We ran HSE06 on the silver chromium tantalum sulfide Ag₂Cr₃TaS₈ in R3̄m (spins up-up-down) and found that its largest spin moment on one atom is 2.980 μB.
When intermetallic Ir₃PtMn in R3m (at 2.5 GPa) is calculated with BLYP, the magnetic moment is 0.21 μB per atom.
When the calcium hafnium nitride CaHfN₂ in I4₁/amd is calculated with PBEsol, the median energy of the optical transitions is 3.444 eV.
We ran SevenNet-0+D3(BJ) (machine-learned potential) on orthorhombic ZnSnN2 in Pna21 and found that its energy relative to the R3m structure is -87.27 meV/atom.
When intermetallic Ag₈Cu in C2/m is calculated with WC (remark: doubtful: it includes the strain energy of another functional's geometry), the formation energy is 0.04 eV per atom.
When intermetallic V₈Pt in I4/mmm is calculated with PBEsol (remark: without LO-TO splitting), the highest zone-center phonon is 346 cm⁻¹.
We ran PBEsol on Ga₂AlBN₄ in P6̄m2 and found that its hole mass (harmonic mean over directions) is 0.479 m_e.
When SrZnO₂ (strontium zincate) in R3̄m (+2% biaxial strain in the (10-10) plane, other dimensions held) is calculated with HSE06, the calculated band gap is 3.69 eV. Measurements on SrZnO2 (Pnma) find a band gap of 3.95 eV (nanostructure, optical absorption edge).
When the iridium germanide IrGe in Pnma (+1.8% shear strain between [100] and [001]) is calculated with PBEsol, the density of states within about 0.2 eV of the Fermi level is 0.562 states/eV per atom, the energy relative to the unstrained cell is 1.237 meV/atom and the shear stress is 1.370 GPa.
When ZrPtS₃Se in Pm is calculated with PBE0, the calculated band gap is 2.07 eV.
When C2ZnN2 in I-42d (at 8 GPa) is calculated with sX-LDA, the calculated band gap is 6.40 eV.
We ran SevenNet-l3i5+D3(BJ) (machine-learned potential) on Ba3Ga2O6 in I4/mmm (at 5 GPa) and found that its volume is 15.1 Å³ per atom.